DFT results

tetragonal Al₅ZrTaTi in P4/mmm | PBEsol+DMFT | maximum dynamically screened moment of a d shell in the paramagnetic state 0.123 μB | largest instantaneous d-shell magnetic moment 1.641 μB | m*/m_band 1.065
Sr2ZnPbS4 in P2/m | hybrid DFT (HSE06) | calculated lowest direct bandgap 2.962 eV
orthorhombic AlHf₂Si₂ in Immm | r2SCAN+SOC | mean density of states in a window of roughly ±0.2 eV centred on EF 0.380 states/eV per atom
tetragonal Ca₅OSe₄ in I4̄m2 | hybrid DFT (HSE06) | lowest zone-center optical phonon frequency (negative if imaginary) 30.52 cm-1
tetragonal RhLaP in I4₁md | DFT (r2SCAN) | mean atomic volume 20.6 Å^3/atom
tetragonal W₂GeP in P4mm | HSEsol | compression modulus 258 GPa
trigonal CsGeO₆I in P312 | WC | calculated energy gap 2.81 eV
tetragonal ordered Mg₀.₅Zn₀.₅O in P4̄m2, at 4.5 GPa | SCAN | calculated lowest direct bandgap 2.556 eV; vs measured: Mg0.5Zn0.5O (alloy, P63mc): band gap = 4.5 eV (film)
CuNiSi4 in R-3m | DFT (r2SCAN) (remark: without LO-TO splitting) | highest optical phonon frequency at Γ 360 cm-1
Ca3PtO4 in I4/mmm | DFT (PBEsol) | lowest zone-center optical phonon frequency (negative if imaginary) -166.7 cm-1 | mean high-frequency relative permittivity 5.170 | directionally averaged long-wavelength refractive index 2.274 | ne − no -0.199
orthorhombic Ni₈V₃Nb in Immm, +1% biaxial strain in the (001) plane | CHGNet 0.3.0 (machine-learned potential) (remark: without LO-TO splitting) | highest optical phonon frequency at Γ 249 cm-1
KCoO2 in P4/nmm, -2% biaxial strain in the (001) plane | hybrid DFT (HSE06) (remark: not the ground state; without LO-TO splitting) | highest optical phonon frequency at Γ 809 cm-1